DFT results

Na₃PS₄ (Pmn2₁); PBEsol; volume 25.7 Å^3/atom [observed: Na3PS4 (P-421c): volume 21.44 Å³/atom (300 K, diffraction)]
Co₃Ni (P6̄m2); r²SCAN+rVV10; volume 10.5 Å^3/atom